Calculated properties

| compound | space group | case | experiment | method | remark | result |
|---|---|---|---|---|---|---|
| Hf4VCN4 | I4mm, No. 107 | - | - | DFT-r2SCAN | doubtful: the run may have ended in a false, metastable or unconverged electronic or spin state | density of electronic states g(E) within roughly 0.2 eV on either side of the Fermi level 0.449 states/eV per atom; maximum local spin moment 0.000 Bohr magnetons |
| carbon diselenide | P-3m1, No. 164 | - | - | PET-OMat-S (machine-learned potential) | doubtful: it includes the strain energy of another functional's geometry | heat of formation 1.32 eV/atom |
| NaInGeS4 | I-4, No. 82 | - | - | DFT-PBEsol | - | V/N 26.2 Å³/atom |
| NaCl-type indium monotelluride | - | - | - | DFT-PBEsol | - | density of electronic states g(E) within roughly 0.2 eV on either side of the Fermi level 0.461 states/eV per atom; mean Fermi speed 10.11 10⁵ m/s |
| Hf4AlC2Se | P-6m2 | +0.75% biaxial strain in the (0001) plane | - | DFT-r2SCAN | - | unit-cell parameter a 3.370 Å; c-axis length 13.28 Å; crystallographic density Dx 10.73 g/cm³; mean NN distance 2.433 Å; shortest Se–neighbor distance in the first coordination shell 2.746 Å; maximum distance from Se to its first-shell neighbors 2.746 Å |
| L12 Fe3Ga | - | - | volume = 12.45 Å³/atom (diffraction) | MACE-MPA-0 (machine-learned potential) | - | V/N 12.3 Å³/atom |
| Al3InP4S12Se4 | P1, No. 1 | at the lattice parameters of Al3GaP4S12Se4 | - | DFT-r2SCAN | - | mean NN distance 2.118 Å; ⟨dNN⟩ (In site, 4-fold coordination) 2.506 Å |
| Ba2Co3O5 | Immm | - | - | DFT-r2SCAN | - | magnetization M 0.77 μB/atom |
| Ta2Ir5Mn | Amm2, No. 38 | - | - | vdW-DF-cx | - | magnetization M 0.30 μB/atom |
| Ti2SiGe3 | C2 | - | - | DFT (LDA) | - | density of electronic states g(E) within roughly 0.2 eV on either side of the Fermi level 0.366 states/eV per atom |
| TiSOCl6 | P-1 | at 2 GPa | - | HSE06+D3(BJ) | - | calculated lowest direct band-gap energy E_dir 3.605 eV |
| TiRu2Ga | Fm-3m, No. 225 | at the lattice parameters of TiCo2Ga | - | AM05+SOC | - | density of electronic states g(E) within roughly 0.2 eV on either side of the Fermi level 0.800 states/eV per atom |